{"formula": "scheelite-type YAsO4", "sg": "I4_1/a, tetragonal", "xc": "MACE-MPA-0 (machine-learned potential)", "volume [Å³ per atom]": 12.2, "experiment": "YAsO4 (I41/amd): volume 12.40 Å³/atom (diffraction)"}
{"formula": "MoNb5", "sg": "Cmmm, orthorhombic", "case": "ε_[010] = -3.6%, uniaxial", "xc": "r2SCAN+SOC", "calculated band gap [eV]": 0.00}
{"formula": "Nb3Sb", "sg": "Pm-3n, cubic", "case": "8 GPa", "xc": "r2SCAN meta-GGA", "volume [Å³ per atom]": 17.6, "experiment": "Nb3Sb (Pm-3n) at ambient pressure: volume 18.19 Å³/atom (diffraction)"}
{"formula": "Mo2V3TiC3", "sg": "P3m1, trigonal", "xc": "r2SCAN meta-GGA", "energy of formation [eV per atom]": -0.49}